Simulation summary

Calculations on GaHfLiPt (F-43m) with HSE06 hybrid DFT yield a calculated band gap of 1.78 eV. With r2SCAN+rVV10, we obtain for the (1 -1 0) B4F4H16P4 surface (P1) (remark: perhaps lowered by a distortion) a surface energy of 0.20 J/m². Calculations on SnSr2 (Pnma) (temperature: 600, bands: hse06, carriers: electrons, doping: 19) with r2SCAN's bands fitted to HSE06's (with spin-orbit coupling) yield a band gap of the bands used, in HSE06 with spin-orbit coupling of 0.49 eV. Calculations on C2Mo3 (R-3c) with anisotropic Eliashberg theory in r2SCAN yield a superconducting temperature by anisotropic Eliashberg theory in r2SCAN of 25.5 K. When C2Mo3 (complex hexagonal, P63/mmc) is measured, the superconducting temperature is 9 K (transition midpoint, quenched, sensitive to quench severity). Calculations on C3CaMg2O9 (Cc) with DD-r2SCANH yield an excess of the least direct gap over the band gap by DD-r2SCANH of 0.03 eV. With HSE06 hybrid DFT, we obtain for CsKNaAlH2F4 (I-4m2) a calculated least direct gap of 6.98 eV and a calculated band gap with spin-orbit coupling of 6.97 eV. With r2SCAN meta-GGA, we obtain for Cu2GeO3 (C2/c) (temperature: 300) a lattice thermal conductivity along c at 300 K by the Boltzmann equation in r2SCAN of 6.04 W/(m K). Calculations on MgHf3N4 (P63/mmc) (wavelength: 633, thickness: 10) with r2SCAN meta-GGA yield a yellowness b* of 14, a chroma C* of 14, a share of sunlight that a flat surface absorbs of 55 %, a transmittance of daylight through a film 10 nm thick of 22 %, a width of the hyperbolic range of photon energy of 0.00 eV and a contrast of the reflectance between polarisations at 633 nm of 4 points. Calculations on YTh3C4 (Cmmm) with DFT (PBEsol) yield a bulk modulus of 141 GPa. With r2SCAN meta-GGA, we obtain for Hf2S4Zn (Fd-3m) a density of 6.51 g/cm³, an energy above competing phases of 52 meV/atom, a cohesive energy of 5.21 eV/atom and a states at Fermi level of 0.45 per eV per atom. Calculations on Au3BiLa3Sb3 (R3m) with r2SCAN meta-GGA yield a free path beyond which half of the heat is carried at 300 K by the Boltzmann equation in r2SCAN of 14.9 nm and a share of the heat-carrying phonons' scattering that is by four-phonon collisions at 300 K by the Boltzmann equation in r2SCAN of 12.7 %. Calculations on TeZr2 (Pnma) with r2SCAN meta-GGA yield a formation energy of -0.74 eV per atom. Calculations on LaMoO3 (R-3) with r2SCAN+DMFT at 600 K with no U on the anions, paramagnetic, at long wavelengths yield a long-wave refractive index by DMFT of 2.37. Calculations on LiSr4 (I4/mmm) with r2SCAN meta-GGA yield a phonon-limited resistivity at 300 K along the best direction in r2SCAN of 21.38 μΩ cm. Calculations on Fe2NiBe2Ga (P4/mmm) with phonons alone in PBEsol, with the spins held in order, at 300 K yield a phonon-limited resistivity at 300 K of 32.44 μΩ cm and a phonon-limited mean free path of electrons at 300 K of 6.4 nm. Calculations on InTe4Y (I4/mcm) with r2SCAN+rVV10 yield a calculated band gap of 0.22 eV. With r2SCAN+rVV10, we obtain for CaTe4Y3 (Pm-3m) a least plasma energy over polarisations of 5.01 eV, a ratio of the second-greatest to the greatest of the three principal plasma energies of 1, a share of sunlight that a flat surface absorbs of 49 %, a transmittance of daylight through a film 200 nm thick of 12 %, a plasmonic quality −ε1/ε2 at 555 nm of 0.00 and a reflectance at 555 nm of 6 %. With r2SCAN+rVV10, we obtain for BiSbTh (Pnma) a formation energy of -0.81 eV per atom. Calculations on SrCuO2 (Cmcm) with r2SCAN+U with independent particles and r2SCAN+U's gap, at long wavelengths yield a long-wave birefringence by independent particles of 0.777 and a long-wave refractive index by independent particles of 2.29. Calculations on Al3CrO6 (R3) with r2SCAN+U yield a density of 4.31 g/cm³ and an energy above competing phases of 16 meV/atom. With HSE06 hybrid DFT, we obtain for MgO8Sn3Zn (P63mc) a formation energy of -1.78 eV per atom. With r2SCAN meta-GGA, we obtain for C33Si31 (P-43m) a density of 3.23 g/cm³, an energy above competing phases of 51 meV/atom and a cohesive energy of 6.43 eV/atom. Calculations on MgAgSb (I-4c2) (temperature: 300) with Boltzmann equation in r2SCAN+rVV10 yield a mean lattice thermal conductivity at 300 K by the Boltzmann equation in r2SCAN of 0.54 W/(m K), a lattice thermal conductivity in its worst direction at 300 K by the Boltzmann equation in r2SCAN of 0.53 W/(m K), a ratio of the best direction's lattice thermal conductivity to the worst's at 300 K by the Boltzmann equation in r2SCAN of 1.08, a mean width of the phonons, as a share of their frequency, at 300 K by the Boltzmann equation in r2SCAN of 6.80 % and a share of the lattice thermal conductivity that is tunnelling between modes at 300 K by the Boltzmann equation in r2SCAN of 41.00 %. Measurements on it find a thermal conductivity of 0.85 W/(m K) (300 K, less the electrons' part, fit to measured lattice thermal conductivity). With r2SCAN meta-GGA, we obtain for Ca2GaAlO5 (Ima2) a static dielectric constant of 12.2.